Calculations on hexagonal Si₂W ((0001) biaxial strain, ε = +0.8%) with HSEsol yield a calculated direct gap Eg,dir of 1.083 eV. With HSE06@PBE, we obtain for orthorhombic LaO₄Ta a calculated direct gap Eg,dir of 5.284 eV. Calculations on GeO₆SnZn₂ in R3, No. 146 (under 8 GPa pressure) with LDA yield a calculated direct gap Eg,dir of 1.872 eV. With HSE06@PBE, we obtain for Cd₂SeTe in R3m, No. 160 ((0001) biaxial strain, ε = +1%) a calculated direct gap Eg,dir of 0.800 eV. Calculations on Sc2AlIn3N6 in P1 with GW (G₀W₀@PBE) yield a calculated direct gap Eg,dir of 2.445 eV. Calculations on Ba₂LaO₆Ta in R3̄, No. 148 with GGA-PBE yield a calculated direct gap Eg,dir of 3.867 eV. Calculations on S₇SeSn₂Zr₂ in P3m1, No. 156 (under 0.5 GPa pressure) with RPBE yield a calculated direct gap Eg,dir of 1.086 eV. Calculations on Ag2Cu2OS in Cmm2 with B3LYP yield a calculated direct gap Eg,dir of 2.276 eV. With PBEsol0, we obtain for anatase O₂Ti a calculated direct gap Eg,dir of 4.520 eV. When it is measured, the smallest direct gap is 3.5 eV (anatase). Calculations on Ga₃InSSe₃ in P3m1, No. 156 ((0001) biaxial strain, ε∥ = +2%, ε⊥ = 0) with PBE+D3(BJ) yield a calculated direct gap Eg,dir of 0.438 eV. With GW (G₀W₀@PBE), we obtain for cinnabar HgTe in P3₁21, No. 152 a calculated direct gap Eg,dir of 1.202 eV. In experiments on HgTe (F-43m), the band gap is 0 eV (a semimetal, at an unstated temperature). With HSE06@PBE, we obtain for GaN₂OP in Cm, No. 8 a calculated direct gap Eg,dir of 5.606 eV. Calculations on O₃Y₂ in P3̄m1, No. 164 (with the lattice vectors of La₂O₃) with HSE yield a calculated direct gap Eg,dir of 4.742 eV. When unstrained O3Y2 (Ia-3) is measured, the band gap is 5.5 eV. With HSE06@PBE, we obtain for Br₃Cs₂I₃Zr in R3m, No. 160 ((0001) biaxial strain, ε = +3%) a calculated direct gap Eg,dir of 3.417 eV. With HSE, we obtain for Si2GeO6 in C2 (-3% biaxial strain in the (001) plane, other dimensions held) a calculated direct gap Eg,dir of 6.722 eV. With HSE, we obtain for O₆SnSrTi₂ in P4/mmm, No. 123 (under 8 GPa pressure) a calculated direct gap Eg,dir of 2.605 eV. Calculations on MgO₂Zn in I4̄2d, No. 122 ((100) biaxial strain, ε = +0.5%) with PBE+D3 yield a calculated direct gap Eg,dir of 2.048 eV. In the lab, MgO2Zn (alloy, P63mc) shows a band gap of 4.5 eV (film). With r2SCAN0, we obtain for Bi₂LaLi₃ in P3̄m1, No. 164 ((0001) biaxial strain, ε = -1%) a calculated direct gap Eg,dir of 1.853 eV. With GGA-PBE, we obtain for K2TaNbO6 in P4mm (+1.5% uniaxial strain along [100], other dimensions held) a calculated direct gap Eg,dir of 2.320 eV. Calculations on BInN₂ in P3m1, No. 156 with PBE0@PBE yield a calculated direct gap Eg,dir of 2.501 eV. With SCAN, we obtain for SiGe in Ama2 (-1.6% uniaxial strain along [100]) a calculated direct gap Eg,dir of 0.513 eV. With r2SCAN+D3(BJ), we obtain for β-BiI in C2/m (+1.5% uniaxial strain along [100]) a calculated direct gap Eg,dir of 1.062 eV. In experiments on BiI (C2/m), the band gap is 0.14 eV (ARPES on cleaved). Calculations on O₂Sn in P4₂/nmc, No. 137 with WC yield a calculated direct gap Eg,dir of 0.718 eV. In the lab, O2Sn (rutile, P42/mnm) shows a band gap of 3.5 eV. Calculations on a 2D sheet of S₈Sn₂TiZr with GGA-PBE yield a calculated direct gap Eg,dir of 0.185 eV.